hexagonal close-packed ruthenium, (0001)-oriented surface, slab thickness = 12.9 Å by PBEsol => work function Φ 5.16 eV [experiment: work function = 5.52 eV (single crystal, (0001) face, photoemission)]
ZrSeTe (P3m1), sheet, 4 ML by PBE (remark: doubtful) => work function Φ 4.90 eV
zinc-blende aluminum antimonide, (110)-oriented surface, slab thickness = 6.5 Å by PBE => work function Φ 4.76 eV [experiment: work function = 4.86 eV ((110) face)]
TaMo (Cmmm), (100)-oriented surface, slab thickness = 9.6 Å by PBE => work function Φ 3.89 eV
IrPtGeSi (Pmc21), (010) surface, 12.2 Å film by r²SCAN+SOC => work function Φ 4.87 eV
PtAgCu2 (Pmm2), (110) surface, 4.4 Å film by WC => work function Φ 5.12 eV
Sn₄As₃ (R3̄m), (101̄1)-oriented surface, slab thickness = 3.5 Å by PBEsol => work function Φ 4.42 eV
TiTaC₂ (R3̄m), (112̄0)-oriented surface, slab thickness = 9.3 Å by PBE => work function Φ 3.96 eV
TiNiGe (Pnma), (001)-oriented surface, slab thickness = 10.6 Å by PBEsol => work function Φ 3.96 eV
MgCd₃, (0001) film, around 10 Å in thickness by PBE => work function Φ 3.98 eV
AgPdMn₂As₂ (P4̄m2), (001)-oriented surface, slab thickness = 19.5 Å by PBE (remark: not the ground state) => work function Φ 4.06 eV
cupric oxide (P4₂/mmc), (101)-oriented surface, slab thickness = 12.6 Å by r²SCAN => work function Φ 5.48 eV [experiment: CuO (C2/c): work function = 5.34 eV (photoelectric threshold of semiconductor, surface possibly not fully clean)]
TiTaSi₄ (F222), (110)-oriented surface, slab thickness = 6.2 Å by PBE => work function Φ 4.05 eV
CuAu-type NaBi, (110)-oriented surface, slab thickness = 12.0 Å by PBEsol => work function Φ 3.54 eV
ZnSiTe3 (R3m), sheet, 2 layers by rev-vdW-DF2 (remark: doubtful) => work function Φ 5.01 eV
Ta2AsP, (010) film, about 8 Å thick ({100} on the underlying tetragonal axes) by r²SCAN+SOC => work function Φ 4.80 eV
rutile WO2 (P42/mnm), (001) surface, 4.0 Å film by PBE => work function Φ 3.10 eV [experiment: WO2 (P21/c): work function = 4.95 eV]
L10 NiPt (P4/mmm), (110) surface, 9.5 Å film by PBEsol => work function Φ 5.42 eV
Nb₂RhGa (Pmmm), (110)-oriented surface, slab thickness = 6.9 Å by PBEsol => work function Φ 4.76 eV
211 MAX phase vanadium aluminum carbide, (101̄0)-oriented surface, slab thickness = 5.0 Å by LDA => work function Φ 4.51 eV
NiZnGa₄ (C2/m), (100)-oriented surface, slab thickness = 10.0 Å by LDA => work function Φ 4.41 eV
rutile molybdenum dioxide, (001)-oriented surface, slab thickness = 4.0 Å by PBEsol (remark: doubtful) => work function Φ 3.45 eV [experiment: MoO2 (P21/c): work function = 5.9 eV (photoemission spectroscopy)]
IrCoSi₂ (P2₁), (001)-oriented surface, slab thickness = 13.9 Å by HSEsol (remark: doubtful: the step to a band edge, which was taken from another method's bands, may not hold here) => work function Φ 4.52 eV
FeB-type zirconium monosilicide, (100)-oriented surface, slab thickness = 10.5 Å by PBEsol => work function Φ 2.36 eV